DFT results

Sc₃InAl₂N₆ (P4mm), ε_biax = -0.8% in the (001) plane by GGA-PBE -> softest optical mode frequency at q = 0 (negative if unstable) 41.51 cm⁻¹
NbW₂MoSi₈ (Cmmm), ε_biax = -1.5% in the (100) plane by r²SCAN -> unit-cell parameter a 4.584 Å, lattice parameter b 7.778 Å, lattice parameter c 8.982 Å, crystallographic density Dx 8.102 g/cm3, average nearest-neighbor distance ⟨dNN⟩ 2.580 Å, minimum first-shell distance around Si 2.571 Å
W₄S₅Te₃ (Cm), ε_biax = -1.2% in the (100) plane by MACE-MPA-0+D3(BJ) (machine-learned potential) -> energy relative to the unstrained structure 3.849 meV/atom, ⟨σ∥⟩ (tension positive) -2.565 GPa
moissanite-6H (SiC) by GLLB-SC -> conduction-band effective mass 0.61 m_0; vs measured: electron mass = 0.61 m_e (6H)
NbMoN2 (P63/mmc) by vdW-DF-cx -> density of electronic states g(E) within roughly 0.2 eV on either side of the Fermi level 0.350 states/eV per atom
Ge₅SiN₈ (I4̄), ε_biax = +1% in the (001) plane by r²SCAN -> unit-cell parameter a 6.833 Å, lattice parameter c 6.635 Å, crystallographic density Dx 5.395 g/cm3, average nearest-neighbor distance ⟨dNN⟩ 1.808 Å, minimum first-shell distance around N 1.756 Å, distance from N to its farthest first-shell neighbor 1.869 Å
ThGeSe (I4/mmm), on the lattice of ThGeTe by PET-MAD-S 1.6 (machine-learned potential) (remark: without LO-TO splitting) -> highest phonon wavenumber at q = 0 (without LO–TO splitting) 181 cm⁻¹
Sr₃V₂O₈ (R3̄m), uniaxially strained by +2.4% along [0001], zero transverse strain by r²SCAN (remark: doubtful) -> hole effective mass mh* harmonically averaged over directions 2.203 m_0
Ca₅As₃H (P6₃/mcm), ε_biax = +2% in the (0001) plane by GGA-PBEsol -> theoretical energy band gap 0.31 eV
V₄ZrN₅ (R3̄m) by PET-OMat-S (machine-learned potential) -> formation energy from the elements -1.13 eV/atom
IrNi₃Si₄ (Pmc2₁) by r²SCAN -> theoretical energy band gap 0.00 eV
Fe₄Co (Fmmm), +1.5% [100] uniaxial strain by GGA-PBEsol -> net magnetization 2.20 μB/atom
cubic SrTiO₃ (Pm3̄m), uniaxially strained by +1.5% along [111], zero transverse strain by GW (G0W0@PBE) -> theoretical direct band gap 3.662 eV; vs measured: unstrained SrTiO3 (perovskite, Pm-3m): smallest direct gap = 3.75 eV (ellipsometry)
TaVS₅ (I4mm), P = 1.5 GPa by PW91 -> theoretical energy band gap 0.00 eV
AlTaO₄ (I4̄m2) by MACE-MPA-0 (machine-learned potential) -> V/N 11.8 Å3/atom; vs measured: AlTaO4 (C2/m): volume = 11.73 Å³/atom (diffraction)
Hf₂N (P4₂/mnm) by PET-MAD-S 1.6 (machine-learned potential) -> formation energy from the elements -1.37 eV/atom
ScIn₃O₆ (R3), ε_biax = +0.8% in the (0001) plane by MACE-MPA-0 (machine-learned potential) -> V/N 13.0 Å3/atom
hcp Cd (P63/mmc), +1% biaxial strain in the (0001) plane by AM05 -> softest optical mode frequency at q = 0 (negative if unstable) 49.36 cm⁻¹
Gd₃Mn₂C₆ (P6₃/m) by PBE+U -> formation energy from the elements -0.23 eV/atom
WMo3Te8 (Imm2) by rev-vdW-DF2 (remark: doubtful: two programs disagree under rev-vdW-DF2) -> hole effective mass mh* harmonically averaged over directions 1.526 m_0
h-ScN (P63/mmc) by r²SCAN -> static dielectric constant 26.0; vs measured: ScN (Fm-3m): static permittivity = 29.5 (film, spectroscopic ellipsometry)
CaCdAsCl (P6̄m2) by GGA-PBE -> formation energy from the elements -1.12 eV/atom
rock-salt ZrN (Fm-3m) by optB88-vdW -> V/N 12.2 Å3/atom; vs measured: volume = 11.99 Å³/atom (diffraction)
Cs2NaAlCl6 (Fm-3m) by PET-OMat-S+D3(BJ) (machine-learned potential) -> G_Hill 14.29 GPa, Hill-averaged Young's modulus 35.84 GPa, stiffness matrix element C11 43.03 GPa, stiffness matrix element C12 14.89 GPa, stiffness matrix element C44 14.44 GPa, ν_VRH 0.254
rhombohedral BaTiO₃, ε_biax = -1.5% in the (0001) plane by GGA-PBE -> conduction-band effective mass 1.47 m_0; vs measured: unstrained BaTiO3 (P4mm): electron mass = 6.5 m_e
ZnO (F-43m) by SevenNet-l3i5+D3(BJ) (machine-learned potential) -> G_Hill 37.11 GPa, Hill-averaged Young's modulus 102.5 GPa, relative energy E_rel (reference: P42/mnm structure) -30.82 meV/atom, ν_VRH 0.380, longitudinal wave velocity of the polycrystalline aggregate 5.870 km s⁻¹, transverse sound velocity vt of the polycrystalline aggregate 2.581 km s⁻¹; vs measured: ZnO (P63mc): Poisson's ratio = 0.36 (polycrystal, 298 K), longitudinal speed of sound = 6.33 km/s; ZnO (hexagonal, P63mc): shear modulus = 45 GPa (polycrystal, 293 K), Young's modulus = 122 GPa (polycrystal, 293 K); ZnO (wurtzite, P63mc): transverse speed of sound = 2.857 km/s (single crystal, 298 K, Hill average from single-crystal constants, ultrasonic pulse)
hexagonal YAlO₃ by GGA-PBEsol -> theoretical energy band gap 3.47 eV
GaAl₃N₄ (Cm), +1% equibiaxial strain in (001), other strain components zero by PBE+D3 -> hole effective mass mh* harmonically averaged over directions 0.723 m_0, energy relative to the unstrained structure 3.027 meV/atom, ⟨σ∥⟩ (tension positive) 4.411 GPa
In₄As₃P (P4̄3m), ε_biax = +0.8% in the (001) plane by GFN1-xTB (tight binding) (remark: without LO-TO splitting) -> highest phonon wavenumber at q = 0 (without LO–TO splitting) 318 cm⁻¹
Pb2SrZr3O9 (P4/mmm) by GGA-PBE -> theoretical energy band gap 2.66 eV
ZrTi₃Si₂Ge₂ (Pm), P = 8 GPa by r²SCAN -> unit-cell parameter a 5.063 Å, lattice parameter b 3.626 Å, lattice parameter c 7.123 Å, crystallographic density Dx 5.909 g/cm3, average nearest-neighbor distance ⟨dNN⟩ 2.507 Å, minimum first-shell distance around Si 2.365 Å
InGaAlSb₃ (P3m1) by MACE-MPA-0 (machine-learned potential) -> G_Hill 21.80 GPa, Hill-averaged Young's modulus 56.40 GPa, stiffness matrix element C11 79.88 GPa, stiffness matrix element C12 30.16 GPa, stiffness matrix element C13 25.69 GPa, stiffness matrix element C33 87.63 GPa